Simulation summary

double perovskite ReFeCa2O6, neutral vacant O site (Va_O), O-rich / r2SCAN / formation energy E_f 4.67 eV
V2Mg2SrO8 (I41cd), neutral vacant O site (Va_O), O-rich / r2SCAN / formation energy E_f 5.30 eV
Ga4SrO7 (C2/c), interstitial Fe (Fe_i) / r2SCAN / lattice volume expansion due to a single iron interstitial 12.0 Å³ / change in the cell's net magnetic moment due to a single iron interstitial 3.08 Bohr magnetons
Os2TaTi (Fm-3m) / r2SCAN / average volume per atom 15.3 Å³ per atom
BaSiF6 (F-43m), (110) surface / r2SCAN / VBM depth below vacuum 9.31 eV
Rb3SrNb4P8O32 (C2/m) / HSE06 / average volume per atom 15.9 Å³ per atom
Be5Te3Se2 (C2), (101) surface / r2SCAN+rVV10 / VBM depth below vacuum 5.77 eV
ScCuS2 (P3m1) / r2SCAN / average volume per atom 18.1 Å³ per atom [observed: volume = 18.40 Å³/atom (diffraction)]